Calculated properties

PBEsol predicts that Ca3NiReSe7 (I4mm) (at 1.5 GPa) has an average volume per atom of 22.0 Å3/atom.
HSE06 predicts that TiO$_{2}$-II (Pbcn, no. 60) (under uniaxial strain of +1.6% in the [001] direction) has a calculated band gap of 3.93 eV. In experiments on TiO2 (Pbcn), the band gap is 3.18 eV (powder, nanostructure, valence-loss EELS and UV-VIS diffuse reflectance).
r2SCAN gives Ga5AlAs6 (R3) (+3.6% biaxial strain in the (0001) plane, other dimensions held) a strain energy per atom of 31.34 meV per atom and an average in-plane stress (σ$_{xx}$ + σ$_{yy}$)/2 (tensile > 0) of 5.627 GPa.
PBEsol predicts that SrPbTi2O6 (I-42m) (+0.5% biaxial strain in the (001) plane) has an average volume per atom of 12.0 Å3/atom.
PBEsol gives Mn$_{3}$TeO$_{6}$ (R$\bar{3}$, no. 148) (under uniaxial strain of +1% in the [11$\bar{2}$0] direction) an average volume per atom of 12.1 Å3/atom. In experiments on unstrained Mn3TeO6 (R-3), the volume is 12.11 Å³/atom (293 K, diffraction).
PET-OMAD-S+D3(BJ) (machine-learned potential) gives Hf₂SrBaO₆ (P4/mmm) (under uniaxial strain of -1% in the [110] direction) a strain energy per atom of 1.041 meV per atom and a uniaxial normal stress (compression negative) of -2.437 GPa.
MACE-MPA-0 (machine-learned potential) gives MgHgSeTe (R3m, no. 160) (-4.5% strain along [1$\bar{1}$00], no Poisson relaxation) a lowest zone-center optical phonon frequency (negative if imaginary) of 32.31 1/cm.
r2SCAN gives Ag2In2SbF (P4mm) (at 10 GPa) a near-Fermi-level density of states (DOS, window half-width ≈ 0.2 eV) of 0.229 states/eV per atom.
PBE gives Ti2TaVSi4 (Pmmm) (+1.2% uniaxial strain along [100]) a near-Fermi-level density of states (DOS, window half-width ≈ 0.2 eV) of 0.582 states/eV per atom.
PBEsol predicts that Ni$_{20}$B$_{6}$Sn$_{3}$ (Fm$\bar{3}$m, no. 225) (remark: doubtful) has a net magnetic moment μ of 0.03 Bohr magnetons per atom.
PBEsol gives MgTi11Si8 (P4/m) (+0.8% biaxial strain in the (001) plane) a calculated band gap of 0.00 eV.
PET-OMat-S (machine-learned potential) predicts that Cd$_{6}$S$_{3}$Se$_{2}$Te (Cm, no. 8) (under uniaxial strain of -1% in the [100] direction) has an average volume per atom of 28.9 Å3/atom.
PET-OMAD-S+D3(BJ) (machine-learned potential) predicts that zinc-blende ZnS (F-43m) (-1% biaxial strain in the (111) plane) has a strain energy per atom of 1.851 meV per atom and an average in-plane stress (σ$_{xx}$ + σ$_{yy}$)/2 (tensile > 0) of -1.625 GPa.
MACE-MPA-0 (machine-learned potential) gives KScZr$_{2}$O$_{6}$ (P4/mmm, no. 123) a lowest zone-center optical phonon frequency (negative if imaginary) of -315.2 1/cm.
PBEsol gives In2NP (P3m1) an E$_{f}$ of 0.06 eV per atom.
SevenNet-l3i5 (machine-learned potential) gives CuPt-ordered InP$_{0.5}$As$_{0.5}$ an average volume per atom of 28.0 Å3/atom.
PBEsol predicts that InSbNi$_{2}$O$_{6}$ (R3, no. 146) has an average volume per atom of 10.9 Å3/atom.
WC predicts that La2YLuO6 (Pm) has a calculated band gap of 3.96 eV.
r2SCAN gives KCo$_{2}$In$_{9}$ (P6/mmm, no. 191) (under biaxial strain of -1.5% in the (10$\bar{1}$0) plane) an average volume per atom of 23.0 Å3/atom. Experiment gives unstrained KCo2In9 (P6/mmm) a volume of 23.63 Å³/atom (293 K, diffraction).
rev-vdW-DF2 gives Na$_{2}$PtO$_{2}$ (Immm, no. 71) (under uniaxial strain of +0.5% in the [001] direction) a calculated smallest direct gap of 1.954 eV.
TPSS predicts that PbSeO$_{4}$ (C2/c, no. 15) (remark: doubtful: it includes the strain energy of another functional's geometry) has an E$_{f}$ of -0.83 eV per atom. Experimentally, PbSeO4 (orthorhombic) has a formation enthalpy of -617 kJ/mol.
PET-OMat-S (machine-learned potential) gives Pb$_{2}$ZnSeTe$_{2}$ (P3m1, no. 156) (at p = 1.5 GPa) an average volume per atom of 29.1 Å3/atom.
PBEsol predicts that InScO$_{3}$ (R$\bar{3}$c, no. 167) has an elastic stiffness coefficient c$_{13}$ of 92.24 GPa, an elastic stiffness coefficient c$_{33}$ of 184.3 GPa, an elastic stiffness coefficient c$_{44}$ of 63.78 GPa, a Poisson's ratio (Voigt–Reuss–Hill average) of 0.338, an aggregate compressional wave velocity V$_{P}$ of 6.391 km s⁻¹ and a transverse wave speed c$_{T}$ in a polycrystalline solid of 3.162 km s⁻¹.
PBEsol gives ordered In$_{0.5}$Sc$_{0.5}$N (P3m1, no. 156) (remark: doubtful) a static ε$_{r}$ of 13.9.
PBEsol gives chalcopyrite CuInS$_{2}$ (I$\bar{4}$2d, no. 122) a lattice parameter a of 5.484 Å, a c of 11.05 Å, a theoretical density of 4.845 g/cc, an average nearest-neighbor distance of 2.334 Å and a shortest Cu–X distance (X any atom) of 2.284 Å. When CuInS2 (I-42d) is measured, a = 5.517, c = 11.05 Å (tetragonal) and the density is 4.75 g/cm³ (chalcopyrite).
r2SCAN+D3(BJ) predicts that In$_{4}$GaAlN$_{6}$ (Cm, no. 8) (under uniaxial strain of -3.6% in the [100] direction) has a calculated smallest direct gap of 0.904 eV.
HSE06@PBE gives a two-dimensional crystal of SnPbSSe (-1.5% in-plane biaxial strain) (remark: doubtful) an electron affinity of 3.11 eV.
PBE gives TbCr2As2 (Pmmn) a lattice parameter a of 4.173 Å, a b-axis lattice constant of 4.513 Å and a c of 9.923 Å.
r2SCAN gives NiAs-type SnCu (P6$_{3}$/mmc, no. 194) (under uniaxial strain of +0.5% in the [0001] direction) an average volume per atom of 18.7 Å3/atom. In the lab, unstrained SnCu (P63/mmc) shows a volume of 19.33 Å³/atom (diffraction).
LAK predicts that TiCoPtAl (Pmmm, no. 47) (remark: doubtful: it includes the strain energy of another functional's geometry) has an E$_{f}$ of -0.73 eV per atom.
PBEsol gives TiW$_{2}$NbC$_{4}$ (Pmm2, no. 25) (at p = 15 GPa) a near-Fermi-level density of states (DOS, window half-width ≈ 0.2 eV) of 0.655 states/eV per atom.
HSE06@PBE gives hexagonal HgO (under biaxial strain of -1.5% in the (0001) plane) a calculated smallest direct gap of 2.294 eV.